First-principles data

In the lab, Ba1 Cu2 Ge1 Se4 (P3121) shows a band gap of 1.88 eV (powder). Calculations on Ba1 Cu2 Ge1 Se4 in P3_121 with hybrid DFT (HSE06) yield a calculated energy band gap of 1.61 eV.
With DFT (r2SCAN), we obtain for Mn2Fe3Al4 in P-3m1 a magnetization M of 1.50 μB per atom.
With DFT (r2SCAN), we obtain for Ir7 Ni3 in C2/m a mean E_vac for a set of vacancies of 1.62 eV.
With the study of adsorption in HSE06+D4 (starting from r2SCAN's structures), we obtain for a (100)-oriented surface of As3 Ge1 K5 in Pnma a ΔE_S* (HSE06+D4) of -1.45 eV.
Calculations on Ca5Ir19P12 in P-62m with DFT (r2SCAN) yield a crystal elongation from the Wulff construction of 1, an equilibrium crystal shape (ECS) flatness of 1.11, a Wulff area ratio A_{hkl}/A_total for the dominant form of 38 %, a mean surface energy of the equilibrium morphology of 1.468 J m⁻², an energy of formation for a particle 5 nanometres in size of -0.629 eV per atom and a degree of sphericity of the equilibrium crystal habit of 0.96.
With r2SCAN+rVV10, we obtain for Be2 Sc1 in P6/mmm (non-spin-polarized) a calculated energy band gap of 0.00 eV.
With r2SCAN+U, we obtain for BaCd2V2O8 in P-3 an incompressibility of 63 GPa.
With DFT (r2SCAN), we obtain for Cu2 S5 Sr2 Zr1 in C2/m a magnetization M of 0.00 μB per atom.
Measurements on Cs1 Mn1 P1 (P4/nmm) find a volume of 26.67 Å³/atom (diffraction). With r2SCAN+rVV10, we obtain for Cs1 Mn1 P1 in P4/nmm a volume per atom of 26.3 Å3/atom.
Calculations on Nb1 W4 in R-3m (slab: large) with RPBE yield a RPBE adsorption energy of H of -0.75 eV, an OH adsorption energy using the revised PBE functional of Hammer, Hansen and Nørskov of -1.091 eV and a relative adsorption energy Ead(H) − Ead(OH) at the RPBE level of 0.34 eV.
With DFT (r2SCAN), we obtain for a single lithium impurity atom in Co25 Ru4 in I-43m an E_sol(Li) of 0.27 eV, a Li dissolution enthalpy under solute-saturated conditions of 0.27 eV and a Li solute misfit volume ΔV of 1.4 Å3.
With r2SCAN+rVV10, we obtain for a (11-20)-oriented surface of B1 S1 in R3m a surface formation energy of 1.41 J m⁻².
With hybrid DFT (HSE06), we obtain for Na8Tl7Ni8CoF48 in P312 a magnetization M of 0.28 μB per atom.
Calculations on O24 Ti1 V15 in P1 with r2SCAN+U yield a volume per atom of 10.2 Å3/atom.
Calculations on a (131)-oriented surface of Bi1 N1 O5 Sr1 in Cmcm with DFT (r2SCAN) yield an IP of 5.81 eV.
With r2SCAN+D4, we obtain for As1 Se4 Te1 in C2/m a volume per atom of 25.2 Å3/atom.